Within HSEsol, Li2PtSb (space group #216) is found to have a density of states within about 0.2 eV of the Fermi level of 0.251 states/eV per atom and a mean Fermi velocity of 9.898 10⁵ m/s.
Within HSEsol+SOC, Zr3C2N (space group #164) is found to have a density of states within about 0.2 eV of the Fermi level of 0.138 states/eV per atom.
Within BEEF-vdW, anti-ThCr2Si2-type Gd2BiO2 (-0.5% strain applied along the [001] axis) is found to have a density of states within about 0.2 eV of the Fermi level of 0.159 states/eV per atom, a spin polarisation near the Fermi level of -16.58 %, a largest spin moment on one atom of 6.743 μB, an energy relative to the unstrained cell of 0.251 meV/atom and a uniaxial stress, positive in tension of -0.428 GPa.
V2Co3Ni (space group #65) (P = 2.5 GPa) was studied in GGA-PBEsol, where its density of states within about 0.2 eV of the Fermi level equals 1.155 states/eV per atom.
Within BLYP, Zr2VCN2 (space group #8) is found to have a density of states within about 0.2 eV of the Fermi level of 0.755 states/eV per atom.
BaOs2O6 (space group #162) was studied in r²SCAN, where its density of states within about 0.2 eV of the Fermi level equals 0.581 states/eV per atom, its shear modulus (Hill average) equals 29.35 GPa, its Young's modulus (Hill average) equals 80.09 GPa, its elastic constant C11 equals 198.4 GPa, its elastic constant C12 equals 143.2 GPa and its elastic constant C13 equals 62.17 GPa.
Within revTPSS, La2CuAu (space group #38) is found to have a density of states within about 0.2 eV of the Fermi level of 0.885 states/eV per atom and a mean Fermi velocity of 3.058 10⁵ m/s.
Within r2SCAN+rVV10, CuGeSiP3 (space group #8) is found to have a density of states within about 0.2 eV of the Fermi level of 0.050 states/eV per atom.
Ca2Pb3Bi2O2 (space group P-4m2) was studied in r2SCAN+D3(BJ), where its density of states within about 0.2 eV of the Fermi level equals 0.041 states/eV per atom.
L12 PtNi3 (space group Pm-3m) was studied in HSEsol (remark: doubtful: the run may have ended in a false, metastable or unconverged electronic or spin state), where its density of states within about 0.2 eV of the Fermi level equals 0.651 states/eV per atom, its spin polarisation near the Fermi level equals -68.94 % and its largest spin moment on one atom equals 1.040 μB.
Within HSE, Pd5GaP (space group P4/mmm) is found to have a density of states within about 0.2 eV of the Fermi level of 0.117 states/eV per atom.
Within PBEsol+SOC, Heusler ScPd2Sn (space group Fm-3m) (+2% uniaxial strain along [001]) is found to have a density of states within about 0.2 eV of the Fermi level of 0.491 states/eV per atom and a mean Fermi velocity of 4.808 10⁵ m/s.
ZrRu3B (space group Pm-3m) was studied in r²SCAN, where its density of states within about 0.2 eV of the Fermi level equals 0.441 states/eV per atom, its Drude plasma energy (mean over directions) equals 4.548 eV and its resistivity times mean free path, ρλ (mean over directions) equals 13.03 10⁻¹⁶ Ω m².
Hf2Ge (space group #140) (+0.5% strain applied along the [110] axis) was studied in r2SCAN+SOC, where its density of states within about 0.2 eV of the Fermi level equals 0.323 states/eV per atom, its energy relative to the unstrained cell equals 0.336 meV/atom and its uniaxial stress, positive in tension equals 1.111 GPa.
Within r²SCAN, LaPtNiZn (space group R3m) is found to have a density of states within about 0.2 eV of the Fermi level of 0.452 states/eV per atom and a mean Fermi velocity of 4.608 10⁵ m/s.
CaScCu2Pb2 (space group #164) was studied in GGA-PBEsol, where its density of states within about 0.2 eV of the Fermi level equals 0.477 states/eV per atom.
Within LDA, Cu2Sb-type MnAlGe (space group #129) ((110)-plane biaxial strain: +2%, cell clamped out of plane) is found to have a density of states within about 0.2 eV of the Fermi level of 0.512 states/eV per atom, a spin polarisation near the Fermi level of -3.76 %, a largest spin moment on one atom of 2.243 μB, an energy relative to the unstrained cell of 10.12 meV/atom and a mean in-plane stress, positive in tension of 5.918 GPa. In experiments on unstrained MnAlGe (P4/nmm), the ordered moment is 1.4 μB (powder, for Mn, neutron diffraction).
AuF (space group #139) was studied in HSE, where its density of states within about 0.2 eV of the Fermi level equals 0.763 states/eV per atom and its mean Fermi velocity equals 1.731 10⁵ m/s.
LaCo2Ga2B (space group P4/mmm) was studied in HSE, where its density of states within about 0.2 eV of the Fermi level equals 0.269 states/eV per atom, its spin polarisation near the Fermi level equals 61.97 % and its largest spin moment on one atom equals 1.397 μB.
V4MoAl (space group #123) was studied in r2SCAN+rVV10, where its density of states within about 0.2 eV of the Fermi level equals 0.783 states/eV per atom.
AlGa3N3As (space group Cm) (on the lattice of AlGa3N3P) was studied in r²SCAN, where its density of states within about 0.2 eV of the Fermi level equals 0.048 states/eV per atom.
ScAuTe2 (space group R3m) was studied in AM05, where its density of states within about 0.2 eV of the Fermi level equals 0.156 states/eV per atom and its mean Fermi velocity equals 3.204 10⁵ m/s.
Zr2CoNi (space group #11) (P = 8 GPa) was studied in WC, where its density of states within about 0.2 eV of the Fermi level equals 0.789 states/eV per atom.
MnIn (space group #191) (+2% strain applied along the [11-20] axis) was studied in GGA-PBEsol, where its density of states within about 0.2 eV of the Fermi level equals 1.016 states/eV per atom, its spin polarisation near the Fermi level equals -52.21 %, its largest spin moment on one atom equals 2.957 μB, its energy relative to the unstrained cell equals 1.332 meV/atom and its uniaxial stress, positive in tension equals 1.375 GPa.
Within LDA, Hf2GaN (space group R3m) (at 7.5 GPa) is found to have a density of states within about 0.2 eV of the Fermi level of 0.343 states/eV per atom and a mean Fermi velocity of 5.059 10⁵ m/s.
Within PBEsol+SOC, IrPdGe (space group #189) is found to have a density of states within about 0.2 eV of the Fermi level of 0.658 states/eV per atom.
Within optB86b-vdW, RhCu3Al4 (space group #123) is found to have a density of states within about 0.2 eV of the Fermi level of 0.349 states/eV per atom.
Within LAK, FeNiCu2 (space group #119) is found to have a density of states within about 0.2 eV of the Fermi level of 0.523 states/eV per atom, a mean Fermi velocity of 3.926 10⁵ m/s, a spin polarisation near the Fermi level of -50.09 % and a largest spin moment on one atom of 3.269 μB.
YNi2P2 (space group #164) was studied in HSE, where its density of states within about 0.2 eV of the Fermi level equals 0.486 states/eV per atom.
SrRu2GeAs (space group I4mm) was studied in HISS, where its density of states within about 0.2 eV of the Fermi level equals 0.334 states/eV per atom, its shear modulus (Hill average) equals 72.79 GPa, its Young's modulus (Hill average) equals 172.3 GPa, its elastic constant C11 equals 251.2 GPa, its elastic constant C12 equals 57.57 GPa and its elastic constant C13 equals 41.39 GPa.
Within rev-vdW-DF2, CuNb2Sb3 (space group P-4m2) (+0.75% uniaxial strain along [001]) is found to have a density of states within about 0.2 eV of the Fermi level of 0.605 states/eV per atom, an energy relative to the unstrained cell of 0.644 meV/atom and a uniaxial stress, positive in tension of 1.343 GPa.
Within LAK, rutile VO2 (space group P42/mnm) is found to have a density of states within about 0.2 eV of the Fermi level of 0.429 states/eV per atom, a spin polarisation near the Fermi level of 100 % and a largest spin moment on one atom of 1.122 μB.